Computed values

K$_2$PbSeTe (space group P$\bar{1}$), point defect $\mathrm{Au_{Pb}}$, site fraction 1/6
functional: GGA-PBEsol
remark: doubtful: it relaxed to a cell whose proportions differ from the given one's by over 8%
ΔE$_{sub}$: 1.0 eV

Mg$_4$Pd$_5$Cu (space group P4/mmm)
functional: MACE-MPA-0 (machine-learned potential)
frequency of the lowest Γ-point optical mode (negative values denote imaginary frequencies): 56.43 cm⁻¹

NaBeP (space group P-6m2), (11-20) surface, 14.6 Å film
functional: GGA-PBEsol
calculated bandgap energy: 0.5 eV

HfSnSSe$_3$, neutral point defect $\mathrm{S_{Sn}}$ in a sheet, 24-site supercell
functional: GGA-PBEsol
remark: doubtful
IP: 6.1 eV

Si3CGe2 (space group P3m1), neutral Ge vacancy (site 2 of 2), 24-atom cell
functional: GGA-PBEsol
mean outward displacement of first-shell atoms from the defect site: -0.509 Å
maximum host-atom displacement Δr$_{max}$: 0.574 Å

Rh$_3$In (space group Pmmn), (100) slab, 4.5 Å thin film
functional: LDA
mean density of states in a window of roughly ±0.2 eV centred on E$_F$: 1.195 states/eV per atom

O'3-sodium nickel oxide, (100) slab, 7.5 Å thin film
functional: r²SCAN
IP: 5.8 eV

Cs$_4$IrO$_4$ (space group C2/m), (010) slab, 13.3 Å thin film
functional: HSEsol
net magnetic moment μ: 0.3 Bohr magnetons per atom

Cu$_2$HgGeS$_2$Se$_2$ (space group Fmm2), (110) slab, 11.2 Å thin film
functional: HSE
calculated bandgap energy: 0.2 eV

CaZrSi$_2$O$_7$ (space group C2), point defect $\mathrm{B_{Si}}$, site fraction 1/6
functional: r²SCAN
remark: doubtful: two programs disagree under PBEsol
ΔE$_{sub}$: 4.3 eV

BaIn$_2$Te$_4$ (space group I422), (100) slab, 12.7 Å thin film
functional: r²SCAN
specific surface energy: 0.2 J/m2

Ti3Al (space group P63/mmc), neutral Al vacancy, 24-atom cell, Al-rich
functional: TPSS
remark: doubtful: it includes the strain energy of another functional's geometry
formation enthalpy: 4.1 eV

MgY$_2$HfO$_6$ (space group R3), point defect $\mathrm{S_{O}}$ (site 1 of 2), site fraction 1/24
functional: HSE
remark: doubtful: two programs disagree under PBEsol
ΔE$_{sub}$: 4.0 eV

Fe4CoSi, (101) film, about 11 Å thick (on the ordered crystal's own axes), with Ni for the outermost Fe
functional: AM05
mean density of states in a window of roughly ±0.2 eV centred on E$_F$: 0.914 states/eV per atom
spin polarisation of the electronic states near the Fermi level: -39.21 %
maximum site-projected spin moment: 2.634 μ_B

ScCo$_2$Al (space group Pm$\bar{3}$m)
functional: HSE12s
calculated bandgap energy: 0.0 eV

Ge$_2$SSe (space group P2$_1$/c)
functional: LDA
mean atomic volume: 21 Å^3/atom

L12 TiIr3 (space group Pm-3m)
functional: r²SCAN
mean density of states in a window of roughly ±0.4 eV centred on E$_F$: 0.703 states/eV per atom

Co$_4$NiSi$_{10}$ (space group I4/mmm), point defect $\mathrm{Ir_{Co}}$ (site 2 of 2), doped with 25% iridium
functional: GGA-PBEsol
mean density of states in a window of roughly ±0.4 eV centred on E$_F$: 0.285 states/eV per atom

Ru2Al3 (space group I4/mmm), Co substituting for Al (next to 6 Al and 8 Ru), 1 in 15
functional: r²SCAN
cell parameter a: 3.074 Å
unit-cell edge length c: 14.26 Å
average bond length at the dopant site (14 nearest neighbors): 2.779 Å
volume change per atom: -0.305 %

Ca$_2$AuAg (space group Fm$\bar{3}$m), point defect $\mathrm{Cu_{Au}}$, site fraction 1/8
functional: HSE
mean density of states in a window of roughly ±0.4 eV centred on E$_F$: 0.556 states/eV per atom

VTaO4 (space group I41md), Zr substituting for Ta, 1 in 6
functional: TASK
net spin magnetic moment per cell: 11 μ_B
maximum site-projected spin moment: 1.981 μ_B

CoPd$_2$Ni (space group P$\bar{6}$m2), point defect $\mathrm{Fe_{Ni}}$, site fraction 1/9
functional: SevenNet-l3i5 (machine-learned potential)
ΔE$_{sub}$: -0.2 eV

IrRh$_3$Cu$_3$ (space group P6$_3$/m), (0001) slab, 8.6 Å thin film
functional: r²SCAN
average nearest-neighbour interatomic distance: 2.569 Å
film thickness measured between the outermost atomic centers: 6.464 Å
shortest nearest-neighbor distance: 2.519 Å

MnAu6Ag2 (space group C2/m)
functional: GGA-PBEsol
mean atomic volume: 17 Å^3/atom

CaPdCuGa (space group R3m)
functional: rMS-RPBEl
mean density of states in a window of roughly ±0.2 eV centred on E$_F$: 0.455 states/eV per atom
Fermi-surface average of v$_F$: 7.355 10⁵ m/s

ruthenium trioxide (RuO$_3$) (space group P6$_3$22), (11$\bar{2}$0) slab, 7.1 Å thin film
functional: GGA-PBEsol
mean density of states in a window of roughly ±0.2 eV centred on E$_F$: 0.560 states/eV per atom

Co2AgCu (space group I4/mmm), neutral Co vacancy, 36-atom cell, from the pure elements
functional: BEEF-vdW
remark: doubtful: it includes the strain energy of another functional's geometry
formation enthalpy: 0.6 eV

foordite (tin niobate), (001) slab, 11.1 Å thin film
functional: HSE03
calculated bandgap energy: 3.0 eV
lab value: bulk SnNb2O6 (C2/c): band gap = 2.4 eV

orthorhombic CaZrO3 (space group Pnma), Ta substituting for Ca, 1 in 8
functional: GGA-PBEsol
net spin magnetic moment per cell: 1 μ_B
maximum site-projected spin moment: 0.298 μ_B

Sc$_2$AgGa (space group P4/mmm), (110) slab, 9.3 Å thin film
functional: HSE
calculated bandgap energy: 0.0 eV

Y2CuO4 (space group Cmce), (110) surface, 12.3 Å film
functional: HSE
calculated bandgap energy: 0.0 eV

SrCu$_2$Al$_3$ (space group Cmcm), neutral point defect $\mathrm{B_{i}}$, 24-site supercell
functional: r²SCAN
maximum host-atom displacement Δr$_{max}$: 0.090 Å